Calculated properties

NaCl-type SnAs / AM05 / cell volume per atom 23.3 Å3/atom
Al, P = 3 GPa / DFT (r2SCAN) / cell volume per atom 15.4 Å3/atom; vs experimental value: Al (Fm-3m) at ambient pressure: volume 16.60 Å³/atom (diffraction)
high quartz (SiO$_{2}$) / DFT (r2SCAN) / cell volume per atom 13.7 Å3/atom; vs experimental value: volume 13.23 Å³/atom (diffraction)
Sn$_{3}$Ba (space group Pm-3m, cubic) / DFT-PBEsol / cell volume per atom 29.1 Å3/atom; vs experimental value: Sn3Ba (P63/mmc): volume 30.93 Å³/atom (120 K, diffraction)
gamma-CuBr, [111] axis strained uniaxially by +1% / DFT-PBEsol / cell volume per atom 21.8 Å3/atom; vs experimental value: unstrained CuBr (F-43m): volume 23.09 Å³/atom (diffraction)
W2Mo (space group Fmmm), +1.5% uniaxial strain along [010] / DFT (r2SCAN) / cell volume per atom 16.0 Å3/atom
ZnRhNiSi (space group F-43m, cubic), P = 6 GPa / DFT-PBE / cell volume per atom 12.4 Å3/atom
AlGa$_{5}$N$_{6}$ (space group Cm, monoclinic) / PET-OMAD-S (machine-learned potential) / cell volume per atom 11.2 Å3/atom
TiNbAlC (space group P-3m1), +3.6% uniaxial strain along [0001] / DFT (r2SCAN) / cell volume per atom 14.5 Å3/atom
B2 AlNi (space group Pm-3m, cubic) / DFT (r2SCAN) / cell volume per atom 11.8 Å3/atom; vs experimental value: volume 11.96 Å³/atom (diffraction)
CuPtOSe (space group R3m, rhombohedral), biaxially strained by -1% in the (10-10) plane / DFT-PBEsol / cell volume per atom 14.0 Å3/atom
NbTi$_{2}$HfSi$_{8}$ (space group Amm2, orthorhombic) / DFT-PBE / cell volume per atom 15.1 Å3/atom
OsMg$_{4}$N$_{4}$ (space group P-43m, cubic) / DFT-PBEsol / cell volume per atom 12.4 Å3/atom
SrCaSn2O6 (space group Fm-3m), at 7.5 GPa / DFT-PBEsol / cell volume per atom 12.6 Å3/atom
ordered Ta$_{0.5}$Nb$_{0.5}$WSe$_{4}$ (space group Pmm2, orthorhombic), biaxially strained by -3.6% in the (010) plane / GFN1-xTB (tight binding) / cell volume per atom 17.4 Å3/atom
MgCuO2 (space group R-3m) / MACE-MPA-0 (machine-learned potential) / cell volume per atom 9.7 Å3/atom